revPBE gives TiBiMn2O6 (space group R3, #146) a net magnetic moment μ of 0.10 μB per atom.
DFT-LDA predicts that FeCoNi2B2 (space group Fmm2, #42) has a net magnetic moment μ of 0.33 μB per atom.
r2SCAN meta-GGA predicts that Cd2MnZnS4 (space group Cm, #8) has a net magnetic moment μ of 0.62 μB per atom.
PBE+U gives V4Ni3AgO12 (space group C2/m, #12) a net magnetic moment μ of 0.05 μB per atom.
r2SCAN meta-GGA gives Ba2FeNbO6 (space group Amm2, #38) a net magnetic moment μ of 0.47 μB per atom.
rev-vdW-DF2 gives V2WMoSe8 (space group P-6m2, #187) (lattice parameters set to V2WMoS8 values) a net magnetic moment μ of 0.07 μB per atom.
DFT (PBEsol) gives FeWN2 (space group P-6m2, #187) a net magnetic moment μ of 0.00 μB per atom.
DFT (PBE) predicts that Eu3GaO (space group Pm-3m) has a net magnetic moment μ of 4.23 μB per atom.
PBE+U gives CsNiSO4 (space group Pnma) a net magnetic moment μ of 0.14 μB per atom.
Experiment gives Fe0.5Ni0.5 (alloy, Fm-3m) a saturation moment per atom of 1.69 μB (experimental value quoted from Swartzendruber et al.). r2SCAN meta-GGA predicts that NiFe (space group R-3m, #166) has a net magnetic moment μ of 1.74 μB per atom.
DFT (PBEsol) gives Mo3Fe3Sn2 (space group Amm2, #38) a net magnetic moment μ of 0.87 μB per atom.
Measurements on Mn5Ge3 (P63/mcm) find a saturation moment per atom of 1.56 μB (D8_8, 0 K). DFT (PBEsol) gives Mn5Ge3 (space group P63/mcm, #193) a net magnetic moment μ of 1.66 μB per atom.
DFT (PBE) gives Sm2TiAlO6 (space group P4/mmm, #123) (at 4.5 gigapascals) a net magnetic moment μ of 1.10 μB per atom.
r2SCAN meta-GGA predicts that LiAg2VO4 (space group Pmn21, #31) has a net magnetic moment μ of 0.00 μB per atom.
DFT (PBE) predicts that B2 MnHg (remark: not the ground state) has a net magnetic moment μ of 1.96 μB per atom.
DFT (PBEsol) predicts that MnNiSbI (space group P3m1) has a net magnetic moment μ of 0.81 μB per atom.
PW91 predicts that a 2D sheet of ZrVSe2Te2 has a net magnetic moment μ of 0.22 μB per atom.
PBE+U gives Cd2FeNiO5 (space group Ima2, #46) a net magnetic moment μ of 0.44 μB per atom.
HSE06 hybrid DFT predicts that LiLaVO4 (space group P4/nmm, #129) (ferromagnetic (100) sheets with alternating magnetization) has a net magnetic moment μ of 0.00 μB per atom.
PBE+U predicts that Ni2OF2 (space group P42/nmc, #137) has a net magnetic moment μ of 0.00 μB per atom.
Experimentally, MnAu2 (tetragonal, I4/mmm) at ambient pressure has a saturation moment per atom of 1.13 μB (in a saturating field, field-induced ferromagnetic state, fields up to 300 kOe, pulsed-field magnetization). DFT (PBEsol) predicts that MnAu2 (space group I4/mmm, #139) (at 15 gigapascals) has a net magnetic moment μ of 1.31 μB per atom.
DFT-LDA predicts that CuCl2 (space group Pnnm, #58) (-2% equibiaxial strain in (010)) has a net magnetic moment μ of 0.00 μB per atom.
HSE06 hybrid DFT gives CaMn2Se3 (space group P-3m1, #164) (remark: not the ground state) a net magnetic moment μ of 1.67 μB per atom.
PBE+D3(BJ) gives WMo2ReS8 (space group P3m1, #156) (+3.6% biaxial (0001) strain at constant perpendicular cell length) a net magnetic moment μ of 0.04 μB per atom.
DFT (PBE) gives MgGd2Ge2 (space group P4/mbm, #127) a net magnetic moment μ of 2.83 μB per atom.
DFT (PBEsol) predicts that PtNi2 (space group Immm) (-2% uniaxial strain along [100]) has a net magnetic moment μ of 0.56 μB per atom.
When SmRuSi (P4/nmm) is measured, the saturation moment per atom is 0.05 μB (magnetization). LDA (VWN) predicts that SmRuSi (space group P4/nmm) has a net magnetic moment μ of 2.00 μB per atom.
DFT (PBE) gives SrAuNiSn2 (space group P4/nmm) a net magnetic moment μ of 0.00 μB per atom.
DFT (PBEsol) predicts that LaPrCl6 (space group P-6, #174) (+2.4% biaxial (0001) strain at constant perpendicular cell length) has a net magnetic moment μ of 0.25 μB per atom.
DFT (PBEsol) predicts that La2RuCuSb4 (space group P-4m2, #115) (+0.5% equibiaxial strain in (100)) has a net magnetic moment μ of 0.00 μB per atom.
DFT (PBE) predicts that NbCr3C4 (space group C2/m) (spins ferromagnetic) has a net magnetic moment μ of 0.55 μB per atom.
DFT (PBE) predicts that AgCuCoIn (space group F-43m, #216) (at 10 gigapascals) has a net magnetic moment μ of 0.12 μB per atom.